{"formula": "cubic AcPbPd2", "sg": "#225", "xc": "r2SCAN+rVV10", "net magnetic moment μ [μB per atom]": 0.00}
{"formula": "GaAs, doped with 10^20.44 cm⁻³ Zn, grown at 1000 °C with anion share 0.55 and 10^−1 bar of hydrogen, annealed at 550 °C", "xc": "r2SCAN", "remark": "in holes, at the solubility limit", "log10 of the doping limit in cm⁻³": 20.77}
{"formula": "cubic Ba2Rb2Te3", "sg": "#199", "xc": "r2SCAN", "net magnetic moment μ [μB per atom]": 0.00}
{"formula": "α-AlNaO2", "sg": "#166", "xc": "HSE06", "computed Eg (direct) [eV]": 6.86}
{"formula": "Zr2PbC", "sg": "P63/mmc", "xc": "r2SCAN", "ρ_calc [g cm⁻³]": 8.93, "E_compound − E_competing phases [meV atom⁻¹]": -37, "atomisation energy per atom [eV atom⁻¹]": 6.25, "DOS at the Fermi level [per eV per atom]": 0.41, "experimental value": "density = 9.2 g/cm³ (M2AX (211 MAX phase), theoretical density from lattice parameters)"}
{"formula": "GeS", "sg": "Pca21", "case": "(010) surface", "xc": "HSE06, with the vacuum from r2SCAN+rVV10", "E_vac − E_VBM (HSE06) [eV]": 4.94, "HSE06 electron affinity of the most stable surface [eV]": 3.66, "experimental value": "GeS (Pnma): electron affinity = 4.11 eV (photoemission ionisation energy minus band gap); GeS (orthorhombic (GeS-type, Pnma)): ionisation energy = 5.7 eV (photoemission)"}
{"formula": "cubic BBiSc3", "sg": "#221", "xc": "r2SCAN+rVV10", "ρ_calc [g cm⁻³]": 5.82, "E_compound − E_competing phases [meV atom⁻¹]": 20, "atomisation energy per atom [eV atom⁻¹]": 4.96, "DOS at the Fermi level [per eV per atom]": 0.55}
{"formula": "rhombohedral I6LaTh", "sg": "#146", "xc": "vdW-DF3-opt2", "highest magnetic moment on any atom [μ_B]": 0.23, "saturation magnetisation μ_0M_s [T]": 0.03, "magnitude of the spin polarization at the Fermi level [%]": 74}